NiPt7 (Fm-3m) by r2SCAN -> theoretical density 19.90 g/cm³, cohesive energy E<sub>c</sub> 5.60 eV atom⁻¹
trigonal Si2 Th1 Zn1 (P-3m1, trigonal), (0001) surface plane by r2SCAN -> work function Φ 4.69 eV
monoclinic Gd1 O24 Sc15 (C2, monoclinic) by r2SCAN -> B<sub>0</sub> 178 GPa
orthorhombic Ba8 S12 Se4 Ti1 Zr3 (Cmmm, orthorhombic) by vdW-DF3-opt2 -> calculated energy gap 0.30 eV
tetragonal Cu2 O4 W1 (I4<sub>1</sub>/amd, tetragonal) by r2SCAN+U+rVV10 -> formation energy -1.33 eV atom⁻¹
rhombohedral Cs1 Er1 S2 (R-3m, rhombohedral) by r2SCAN -> theoretical density 5.32 g/cm³, decomposition energy (negative if stable) -67 meV atom⁻¹
tetragonal Hf4 Ir1 Mn1 Os2 (P4/mmm, tetragonal), (111) surface plane, spin polarisation off by r2SCAN -> work function Φ 3.86 eV
tetragonal Os1 Re8 W6 (P4<sub>2</sub>/mnm, tetragonal) by r2SCAN -> formation energy 0.03 eV atom⁻¹
Pt3GaSi5 (Imm2), (101) surface, sites: 2 by RPA, on RPBE's structures -> ΔE_H* (RPA) -0.01 eV, ΔE<sub>ads</sub> of CO at the RPA level 0.27 eV, atomic hydrogen adsorption energy minus CO adsorption energy within the random-phase approximation (RPA) -0.28 eV
monoclinic GaAlO<sub>3</sub> (C2/m, monoclinic) by HSE06 -> calculated energy gap 5.33 eV [experimental value: GaAlO3 (alloy, R-3c): band gap = 6.45 eV (film, XPS energy-loss onset)]
hexagonal Ge1 Mo3 O8 (P6<sub>3</sub>mc, hexagonal) by HSE06 -> calculated minimum direct energy gap 3.14 eV, calculated energy gap including spin-orbit interaction 3.13 eV, theoretical density 5.90 g/cm³
monoclinic Cs1 Mg1 Si1 Te3 (P2<sub>1</sub>/c, monoclinic) by r2SCAN+rVV10 -> magnetization M 0.00 μB/atom
tetragonal Be1 Cd2 S4 Zn1 (I-4, tetragonal) by G0W0@r2SCAN (with r2SCAN's spin-orbit coupling added) -> smallest direct bandgap in single-shot GW (G₀W₀) with spin–orbit effects 3.47 eV, calculated ΔE<sub>g</sub> (direct minus fundamental, SOC-corrected G0W0) 0.00 eV
tetragonal niobium nitride (I4<sub>1</sub>md, tetragonal) by r2SCAN -> theoretical density 8.17 g/cm³, cohesive energy E<sub>c</sub> 6.91 eV atom⁻¹ [experimental value: NbN (NaCl type, Fm-3m): cohesive energy = 7.49 eV per atom; NbN (fcc, Fm-3m): density = 8.47 g/cm³]
orthorhombic Al1 Bi1 O3 (Pmc2<sub>1</sub>, orthorhombic) by r2SCAN, averaged at 300 K, over all directions -> ⟨m<sub>h</sub>*⟩ 0.80 m₀
monoclinic Ga1 Ge1 Pt2 (P2<sub>1</sub>, monoclinic) by r2SCAN -> cell volume per atom 15.7 Å³ per atom